DFT results

Crystal & Symmetry & System & observed & Functional & Remark & Result \\
\hline
C$_{6}$H$_{10}$S$_{2}$ & #14 & - & - & r2SCAN+rVV10 & - & mean atomic volume 10.4 Å3/atom \\
NbWCd$_2$N$_4$ & P$\bar{6}$m2 & 7.5 GPa & - & PBEsol & - & mean atomic volume 11.2 Å3/atom \\
TaWZr$_{2}$C$_{4}$ & #166 & lattice parameters set to VWZr$_{2}$C$_{4}$ values & - & N12 & - & electronic density of states near the Fermi level (within about 0.2 eV) 0.283 states/eV per atom \\
Sc$_{3}$CuSiS$_{7}$ & #173 & [1$\bar{1}$00]–[11$\bar{2}$0] shear strain: +2.25% & - & r²SCAN & - & strain energy 1.150 meV atom⁻¹; shear stress component 0.873 GPa \\
Lu$_{3}$ScSb$_{4}$ & #221 & +3% [111] uniaxial strain, lateral dimensions fixed & - & r²SCAN & - & power reflection coefficient at 589 nm 41.48 %; n at 589 nm 3.680; n at 193 nm 1.512; imaginary refractive index (193 nm) 1.936 \\
KCuGaF6 & C2 & - & KCuGaF6 (P21/c): volume = 13.52 Å³/atom (diffraction) & PET-OMat-S (machine-learned potential) & - & mean atomic volume 15.9 Å3/atom \\
Mg$_{2}$Zn$_{2}$SSe$_{3}$ & #113 & - & - & MS-B86bl & - & median optical excitation energy 6.256 eV \\
TaMo2C2 & R-3m & - & - & PBEsol & - & lowest Γ-point phonon frequency excluding acoustic modes (imaginary reported as negative) 115.2 cm^-1 \\
CaV2O6 & C2/m & - & highest zone-centre phonon = 958 cm⁻¹ (powder, Raman spectroscopy) & PBEsol & without LO-TO splitting & highest-frequency Γ mode without LO–TO splitting 910 cm^-1 \\
Cs$_{2}$GeCl$_{5}$Br & #107 & - & - & HLE17 & - & theoretical smallest direct gap 2.335 eV \\
Zr$_{3}$NbAl$_{2}$C$_{2}$ & #156 & under biaxial strain of -1% in the (0001) plane & - & r²SCAN & - & theoretical energy gap 0.00 eV \\
Rh & #225 & uniaxial [110] strain of +1% & - & LDA (VWN) & - & electronic density of states near the Fermi level (within about 0.2 eV) 1.338 states/eV per atom; mean carrier speed at the Fermi energy 6.019 10⁵ m/s \\
Fe$_{4}$Pt$_{3}$Pd & #12 & - & - & PET-OMat-S (machine-learned potential) & without LO-TO splitting & highest-frequency Γ mode without LO–TO splitting 267 cm^-1 \\
Os$_{4}$Pt$_{5}$ & #139 & - & - & PBEsol & - & elastic constant C$_{33}$ 536.6 GPa; elastic constant C$_{44}$ 190.2 GPa; Poisson's ratio from the Hill-averaged bulk and shear moduli 0.291; longitudinal sound speed in the polycrystalline material 5.002 km s⁻¹; polycrystalline shear wave velocity 2.716 km s⁻¹; elastic Debye temperature θ$_{D}$ 369.6 K \\
WNi$_{3}$ & #194 & under biaxial strain of +2.4% in the (11$\bar{2}$0) plane & - & r²SCAN & - & a 5.108 angstrom; lattice parameter c 4.342 angstrom; crystallographic density D$_{x}$ 12.45 g/cc; average nearest-neighbor distance ⟨d$_{NN}$⟩ 2.472 angstrom; minimum first-shell distance around Ni 2.469 angstrom; maximum first-shell Ni–neighbour separation r$_{max}$ 2.629 angstrom \\
Ca2Zr2N5 & P4/mmm & - & - & SG4 & - & electronic density of states near the Fermi level (within about 0.2 eV) 0.512 states/eV per atom \\
CClF$_{3}$ & #36 & - & - & HSE06+D3 & doubtful: two programs disagree under rVV10 & mean atomic volume 16.9 Å3/atom \\
Bi$_{2}$MnAlO$_{6}$ & #123 & - & - & SevenNet-0 (machine-learned potential) & - & lowest Γ-point phonon frequency excluding acoustic modes (imaginary reported as negative) -254.4 cm^-1 \\
rocksalt GaAs & #225 & - & GaAs (F-43m): volume = 22.59 Å³/atom (diffraction) & PBEsol & - & mean atomic volume 18.7 Å3/atom \\
Ta2NbWSe8 & Pmm2 & - & - & HSE06 & - & electronic density of states near the Fermi level (within about 0.4 eV) 0.375 states/eV per atom \\
BaBPO5 & P3221 & - & - & r²SCAN & - & strong-absorption edge at α = 10 × 10⁴ cm⁻¹ 7.714 eV; power reflection coefficient at 589 nm 6.550 %; n at 589 nm 1.688; imaginary refractive index (589 nm) 0.000; n at 193 nm 1.887; imaginary refractive index (193 nm) 0.000 \\
Zr$_{2}$MoSb & #123 & - & - & PBEsol+DMFT & - & max. long-lived d moment (PM state) 0.101 Bohr magnetons; maximum instantaneous local moment of a d shell 1.664 Bohr magnetons; quasiparticle mass enhancement 1.046 \\
NaMnPO5 & P-1 & +4.5% shear strain between [001] and [010] & - & PBEsol+DMFT & - & max. long-lived d moment (PM state) 2.888 Bohr magnetons; maximum instantaneous local moment of a d shell 3.086 Bohr magnetons \\
Ca$_{2}$Rh & #139 & - & - & PET-OMat-S (machine-learned potential) & - & K$_{0}$ 26 GPa \\